Calculated properties

monoclinic Zn4Be6Ge3Si7N20 (space group Pm), carriers: holes
functional: HSE
remark: or more
hole mass in HSE06, in the heaviest direction: 50 mₑ

trigonal Au5Bi2Sb4 (space group P-3m1), (0001) surface plane
functional: DFT-LDA
surface energy: 0.43 J/m²

orthorhombic Mg2In2O5 (space group Pbam)
functional: r²SCAN
magnetic moment: 0.00 μB per atom

Hf2Pb2B (space group R-3m)
functional: r²SCAN
magnetic moment: 0.00 μB per atom

Mn2Ni3Ga (space group P63/mmc), (10-11) surface
functional: r²SCAN
work function: 4.09 eV

hexagonal Sc2Re3Os (space group P6_3/mmc), (10-11) surface plane
functional: r²SCAN
work function: 3.61 eV

LiZn4Ga (space group P21/m)
functional: r2SCAN+rVV10
shear modulus: 31 GPa
Young's modulus: 81 GPa

orthorhombic CoSbSe (space group Pbca)
functional: G0W0 with spin-orbit coupling
calculated band gap: 0.78 eV

ThPdSn (space group F-43m)
functional: r²SCAN
volume: 26.0 Å³ per atom

monoclinic Hf4Sn2N3 (space group C2/m)
functional: r²SCAN
density: 11.78 g/cm³
cohesive energy: 6.43 eV/atom
states at Fermi level: 0.265 per eV per atom

monoclinic lanthanum tantalate (space group C2/c)
functional: r²SCAN
electronic permittivity by r2SCAN: 4.31
lab value: LaTaO4 (monoclinic P21/c): electronic permittivity = 4.63 (ceramic, 300 K, infrared reflectivity fit)

trigonal FeSi15H14 (space group P3)
functional: r²SCAN
volume: 14.6 Å³ per atom

Zr19MoSb12N3Te (space group P312)
functional: r²SCAN
formation energy: -0.93 eV per atom

hexagonal La3ZnAlSeS6 (space group P6_3)
functional: G0W0@r2SCAN
calculated band gap by G0W0: 2.95 eV

rhombohedral Hf2BO (space group R-3m)
functional: r²SCAN
density: 12.32 g/cm³
energy above competing phases: 125 meV/atom
cohesive energy: 7.16 eV/atom
states at Fermi level: 0.28 per eV per atom

tetragonal ZnGa2SiAs4 (space group I-42m), (211) surface plane
functional: r²SCAN
surface energy: 0.82 J/m²